Calculated properties

* InSbSeTe2 (R3m, no. 160), 2D sheet, 1-layer slab: PBE+D3(BJ) (remark: doubtful) electron affinity χ 4.35 eV
* ZrSiS(100) (P4/nmm, no. 129), 10.5 Å slab: DFT-PBE (remark: doubtful: it includes the strain energy of another functional's geometry) surface energy σ 1.58 J/m²
* K2NaCl3 (P-3m1), S substituting for Cl (next to 6 K), 1 in 12: DFT-PBEsol net μ_spin per cell 1 μ_B
* KS (P-62m), Br substituting for S (site 2 of 2), 8.33% Br: PBE0 (remark: doubtful) net μ_spin per cell 1 μ_B, largest on-site spin moment 0.506 μ_B
* calcite-type GaBO3 (R-3c), neutral H interstitial, 40-atom cell, from the pure elements: DFT (LDA) (remark: doubtful: it includes the strain energy of another functional's geometry) E_form 2.52 eV
* WGeSi(010) (Fmm2, no. 42), 7.0 Å slab: DFT-PBE mean nearest-neighbour distance 2.547 Å, geometric slab thickness excluding atomic radii 5.279 Å, shortest interatomic distance 2.500 Å
* face-centered cubic Rh: LAK density of states within about 0.4 eV of the Fermi energy 1.477 states/eV per atom
* BaSrTa2N2O4 (I-42m, no. 121): DFT-PBEsol volume per atom 13.4 Å³/atom
* Al2PAs(11-20) (R3m, no. 160), 17.7 Å slab: DFT-PBEsol surface energy σ 0.89 J/m²
* In4BAs2Sb3 (Cm, no. 8), Vac_In (q = 0) defect (next to 1 As and 3 Sb), 30-atom supercell: DFT-PBEsol density of states within about 0.4 eV of the Fermi energy 0.234 states/eV per atom
* WSSe (P3m1, no. 156), 2D sheet, 1-layer slab: r2SCAN+D3(BJ) (remark: doubtful) reciprocal of the direction-averaged inverse hole effective mass 0.438 m0
* Sc3Al (P63/mmc), (0001) surface, 5.0 Å film: SevenNet-0 (machine-learned potential) surface energy σ 1.32 J/m²
* Nb2CO(10-10) (R-3m, no. 166), 4.6 Å slab: DFT-PBE surface energy σ 2.22 J/m²
* Sr3CrN3(0001) (P6_3/m, no. 176), 10.4 Å slab: DFT-r2SCAN electron affinity χ 2.15 eV
* Si2Ge2H, sheet, with Br for the outermost H: GLLB-SC calculated smallest direct gap 1.083 eV
* rock-salt ScN (Fm-3m), (001) surface, 11.2 Å film: DFT-r2SCAN ionisation energy 3.67 eV
* Zr2GaBi(010) (Amm2, no. 38), 5.9 Å slab: PET-OMAD-S (machine-learned potential) surface energy σ 1.49 J/m²
* ZrO2 (C2/m, no. 12), Y_Zr defect (site 2 of 2), 25% Y doping: DFT-PBEsol net μ_spin per cell 1 μ_B, largest on-site spin moment 0.162 μ_B
* Sc2Ti2O7 (C2/m, no. 12), Mg_Sc defect, 16.7% Mg doping: DFT-PBEsol net μ_spin per cell 0.999 μ_B, largest on-site spin moment 0.079 μ_B
* NiPt(100) (C2/m, no. 12), 13.1 Å slab: DFT-PBEsol (remark: doubtful: it includes the strain energy of another functional's geometry) surface energy σ 2.35 J/m²
* CaCd2As2 (P-3m1, no. 164), Cd_As (q = 0) defect, 30-atom cell, μi = μi(pure element): DFT-PBE (remark: doubtful) E_form 2.44 eV
* RuNiAl3 (I4mm): DFT-PBE (remark: doubtful: it includes the strain energy of another functional's geometry) ΔEf -0.61 eV/atom
* HfTiV2O8 (Pm, no. 6): DFT-PBE crystallographic density Dx 3.662 g/cm³, mean nearest-neighbour distance 1.844 Å, lattice parameter a 5.969 Å, unit-cell edge length b 3.852 Å, unit-cell edge length c 8.997 Å, β (conventional cell) 90.48 °
* C54 TiSi2(010) (Fddd, no. 70), 10.3 Å slab: DFT-PBEsol workfunction 4.65 eV [lab value: TiSi2 (Fddd): work function 4.1 eV]
* YInN2 (P4/mmm), (110) surface, 9.5 Å film: DFT (LDA) (remark: doubtful) density of states within about 0.2 eV of the Fermi energy 0.058 states/eV per atom
* HfZrC2(10-10) (R-3m, no. 166), 5.7 Å slab: DFT-PBEsol workfunction 3.96 eV
* Ti2Ag (I4/mmm, no. 139): DFT-r2SCAN density of states within about 0.2 eV of the Fermi energy 0.613 states/eV per atom, average band velocity magnitude at EF 3.801 10⁵ m/s
* Na2HgO2 (I4/mmm), (110) surface, 9.8 Å film: PBE0@PBE electron affinity χ 2.33 eV
* Ni3AgZn4(010) (Cmmm, no. 65), 6.0 Å slab: DFT-PBEsol workfunction 4.56 eV
* MgI2, Zn_Mg defect in a sheet, 1 of 12 replaced: AM05 calculated widest band gap in the vicinity of the Fermi level 2.985 eV, calculated energy of the lowest unoccupied state relative to the highest occupied state 2.985 eV
* WMoS2Se2 (P3m1, no. 156): HSE06@PBE calculated widest band gap in the vicinity of the Fermi level 1.240 eV, calculated energy of the lowest unoccupied state relative to the highest occupied state 1.240 eV [lab value: WMoS2Se2 (alloy, P63/mmc): optical gap 1.74 eV (nanostructure, UV-Vis absorbance)]
* ZrTiNO (R3m, no. 160), Vac_Ti (q = 0) defect, 28-atom cell, μi = μi(pure element): DFT-PBEsol E_form 1.28 eV